Simulation summary

wurtzite InAs (P63mc); r2SCAN+D4; computed bandgap energy: 0.19 eV [experiment: InAs (wurtzite, P63mc): band gap 0.44 eV (nanostructure, 300 K, polarized photocurrent spectroscopy)]
AlB5N6 (Amm2); r2SCAN+rVV10; computed bandgap energy: 2.83 eV
Ge2Si4C (Cm), -3% biaxial strain parallel to (010), zero out-of-plane strain; LDA; computed bandgap energy: 0.00 eV
Ba4Al2TaNbO12 (I4/mmm); HSE06@PBE; computed bandgap energy: 2.60 eV
tetragonal scheelite NaO4I, +1.5% equibiaxial strain in (001); PBE; computed bandgap energy: 1.90 eV
MoSeS (P-3m1), -0.8% biaxial strain in the (0001) plane; GLLB-SC; computed bandgap energy: 1.09 eV [experiment: MoSeS (Janus 1H monolayer, P3m1): optical gap 1.75 eV (monolayer, 77 K, photoluminescence)]
ZB InP, -1% [110] uniaxial strain; PBEsol; computed bandgap energy: 0.54 eV [experiment: unstrained InP (zincblende, F-43m): band gap 1.42 eV]
platinum telluride PtTe (P63/mmc); HSE06; computed bandgap energy: 0.00 eV [experiment: PtTe (R-3m): band gap 0 eV (a metal, no gap)]
indium aluminum gallium arsenide In2AlGaAs4 (Pm); PBE0@PBE; computed bandgap energy: 1.69 eV
yttrium scandium indium nitride Y2ScInN4 (I4/mmm), +2% equibiaxial strain in (110); PBE0; computed bandgap energy: 1.65 eV
ReSO6 (I4/mmm), at 7.5 GPa; PBE; computed bandgap energy: 0.00 eV
CrVBi2 (P-3m1), +1.6% biaxial strain in the (0001) plane, other dimensions held; PBE; computed bandgap energy: 0.00 eV
ordered In0.5Al0.5N (P3m1), external pressure of 6 GPa; PBE; computed bandgap energy: 0.98 eV [experiment: In0.5Al0.5N (alloy, wurtzite, P63mc): optical gap 2.56 eV (film, sputtered on sapphire, degenerate n-type 10^20-10^21 cm-3, Burstein-Moss shifted)]
alpha-KHF2 (I4/mcm), +1.5% uniaxial strain along [100]; HSE06@PBE; computed bandgap energy: 9.09 eV
WZ AlAs; GW (G₀W₀@LDA); computed bandgap energy: 2.20 eV [experiment: AlAs (phase not stated): band gap 2.24 eV (4 K)]
tantalum tungsten nitride TaW2N3 (Amm2), +3% equibiaxial strain in (100); PBEsol; computed bandgap energy: 0.00 eV
GeSi2N4 (Pm); GFN1-xTB (tight binding); computed bandgap energy: 3.73 eV
molybdenum boride MoB2 (P63/mmc); vdW-DF; computed bandgap energy: 0.00 eV [experiment: MoB2 (hexagonal, P6/mmm): band gap 0 eV (metallic, no gap)]
MgCu2O3 (Pmmn), +3% biaxial strain in the (001) plane; PBE; computed bandgap energy: 0.00 eV [experiment: unstrained MgCu2O3 (Pmmn): band gap 1.0 eV]
NaCl-type CsF, +2% equibiaxial strain in (001); GW (G₀W₀@PBE); computed bandgap energy: 8.15 eV [experiment: unstrained CsF (Fm-3m): band gap 9.9 eV]
Hf2SSe3 (P3m1), -2% biaxial strain in the (0001) plane; rVV10 (remark: doubtful: the result may owe much to the strain of another method's geometry); computed bandgap energy: 0.00 eV [experiment: unstrained Hf2SSe3 (alloy, P-3m1): band gap 1.35 eV (300 K, optical absorption edge)]
AgBi2S3Br (P21/m), +1.2% [100] uniaxial strain; HSE06 (remark: doubtful: the step to a band edge, which was taken from another method's bands, may not hold here); computed bandgap energy: 1.33 eV
intermetallic Hf2MnNi (P4/mmm); rSCAN; computed bandgap energy: 0.00 eV
CaHgF3 (R3c); PBE; computed bandgap energy: 0.00 eV
ZrSiC2 (P63mc); SCAN; computed bandgap energy: 1.12 eV
CdMgSSe (R3m); HSE06; computed bandgap energy: 2.38 eV
rock-salt LiCl (Fm-3m); PBEsol; computed bandgap energy: 6.37 eV [experiment: band gap 9.4 eV (NaCl structure)]
potassium lanthanum tin oxide KLaSn2O6 (P4/mmm), +1.6% equibiaxial strain in (001); HSE06; computed bandgap energy: 2.87 eV
AlN (Fm-3m), -3% biaxial strain in the (001) plane, other dimensions held; r2SCAN; computed bandgap energy: 5.67 eV [experiment: unstrained AlN (2H, P63mc): band gap 6.2 eV (direct)]
intermetallic NaPb5 (P-421m); r2SCAN; computed bandgap energy: 0.00 eV
WSTe (P63mc); SCAN; computed bandgap energy: 0.63 eV
yttrium aluminum sulfide YAlS3 (Imma); PBEsol; computed bandgap energy: 1.16 eV